Calculated properties

| Compound | Symmetry | System | experiment | Functional | Remark | Result |
|---|---|---|---|---|---|---|
| PbGe | F4̄3m | - | - | CHGNet 0.3.0 (machine-learned potential) | without LO-TO splitting | top zone-centre optical mode 162 cm⁻¹ |
| MgHfFe₂Pt₂ | Imm2 | - | - | PBE | - | a 4.829 angstrom; b 5.379 angstrom; unit-cell edge length c 7.276 angstrom; density 12.38 g/cm3; mean nearest-neighbour distance 2.620 angstrom; shortest Pt–X distance (X in the first shell) 2.560 angstrom |
| AgAl | P6̄m2 | +0.8% biaxial strain parallel to (0001) | unstrained AgAl (R-3m): volume 17.18 Å³/atom (diffraction) | PET-MAD-S 1.6 (machine-learned potential) | - | average volume per atom 16.7 Å^3/atom |
| Li₃Fe₃TeO₈ | R3̄m | +0.8% strain applied along the [0001] axis | - | PBEsol | doubtful | N(E) within ~0.4 eV of E_F 0.397 states/eV per atom; spin polarization P close to the Fermi level -86.44 % |
| Ge₃Si₃N₈ | C2 | +1% strain applied along the [100] axis | - | PBE | - | average volume per atom 10.7 Å^3/atom |
| SiGeN2O | P21 | -1% biaxial strain in the (100) plane | - | HSE06@PBE | - | calculated lowest direct bandgap 5.541 eV |
| Sn3Si7 | R3m | +1.5% biaxial strain in the (0001) plane, other dimensions held | - | GFN1-xTB (tight binding) | - | energy difference ΔE with respect to the unstrained lattice 4.406 meV atom⁻¹; ⟨σ_∥⟩ (tension positive) 1.885 GPa |
| TaWSSe₃ | P3m1 | -3.6% biaxial strain parallel to (112̄0) | - | rev-vdW-DF2 | - | average volume per atom 19.7 Å^3/atom |
| MnV2Cr3C8 | Pmm2 | - | - | PBE | - | formation energy from the elements 0.37 eV/atom |
| KCaBr₂I | Pmma | - | - | AM05 | - | electron band mass 0.36 m_e |
| Cd4Se3Te | P3m1 | -3% uniaxial strain along [0001] | - | r2SCAN | without LO-TO splitting | top zone-centre optical mode 196 cm⁻¹ |
| GaAl₃B₂P₆ | Cm | -4.5% biaxial strain parallel to (100) | - | HSE06@PBE | - | calculated lowest direct bandgap 1.155 eV |